First-principles data

Crystal, Symmetry, Method, Result, experiment
SnSe2, Fd-3m, r2SCAN+rVV10, highest phonon frequency ω_max 246 cm^-1; maximum ωLO(Γ) 245 cm^-1; DOS-weighted average phonon frequency ωav 137 cm^-1; ΘD from the first moment of the phonon DOS 264 K; largest phonon band gap 8 cm^-1; vibrational energy at 0 K 25.6 meV/atom, "SnSe2 (1T, CdI2-type, P-3m1): Debye temperature = 180 K (powder, calorimetric, low-temperature heat capacity)"
CuV2O6 (copper metavanadate), "P-1, No. 2", DFT-r2SCAN, highest phonon frequency ω_max 994 cm^-1; maximum ωLO(Γ) 994 cm^-1; DOS-weighted average phonon frequency ωav 407 cm^-1; ΘD from the first moment of the phonon DOS 780 K; largest phonon band gap 34 cm^-1; vibrational energy at 0 K 75.6 meV/atom, -
Ag3Ge5P6, "I-43m, No. 217", DFT-r2SCAN, highest phonon frequency ω_max 389 cm^-1; maximum ωLO(Γ) 389 cm^-1; DOS-weighted average phonon frequency ωav 211 cm^-1; ΘD from the first moment of the phonon DOS 404 K; largest phonon band gap 94 cm^-1; vibrational energy at 0 K 39.2 meV/atom, -
MnVS3, P21/m, DFT-r2SCAN, highest phonon frequency ω_max 404 cm^-1, -